{"compound": "Ba2Zr2Pt3O8", "space_group": "I4/mmm", "method": "PET-OMat-S (machine-learned potential)", "volume [Å³/atom]": 16.2}
{"compound": "WReS4", "space_group": "P-6m2", "system": "at 6 GPa", "method": "LDA", "volume [Å³/atom]": 15.4}
{"compound": "W2Mo2SeTe7", "space_group": "P3m1", "system": "-1% biaxial strain in the (0001) plane", "method": "optB88-vdW", "volume [Å³/atom]": 26.1}
{"compound": "L10 FeNi", "space_group": "P4/mmm", "system": "+1% biaxial strain in the (001) plane", "method": "PBEsol", "volume [Å³/atom]": 10.9, "observed": "unstrained FeNi (P4/mmm): volume = 11.49 Å³/atom (diffraction)"}
{"compound": "TiNbMo2", "space_group": "C2/m", "method": "PBEsol", "volume [Å³/atom]": 15.8}
{"compound": "InGa2AlAs4", "space_group": "P-4m2", "method": "GFN1-xTB (tight binding)", "volume [Å³/atom]": 23.9}
{"compound": "YRh2Si2", "space_group": "I4/mmm", "system": "at 2 GPa", "method": "PBEsol", "volume [Å³/atom]": 15.8}
{"compound": "cubic strontium titanium oxide", "space_group": "Pm-3m", "system": "at 4.5 GPa", "method": "LDA", "volume [Å³/atom]": 11.3, "observed": "SrTiO3 (Pm-3m) at ambient pressure: volume = 11.91 Å³/atom (diffraction)"}
{"compound": "NiGeSe2", "space_group": "P4mm", "method": "rVV10", "volume [Å³/atom]": 22.1}
{"compound": "GeZn2O3", "space_group": "Cm", "method": "SevenNet-0 (machine-learned potential)", "volume [Å³/atom]": 13.3}
{"compound": "In3Ga2P3As2", "space_group": "R3m", "method": "PET-OMat-S (machine-learned potential)", "volume [Å³/atom]": 25.4}
{"compound": "MgCoO2", "space_group": "Pmn21", "system": "+1% biaxial strain in the (010) plane", "method": "PET-OMat-S (machine-learned potential)", "volume [Å³/atom]": 12.4}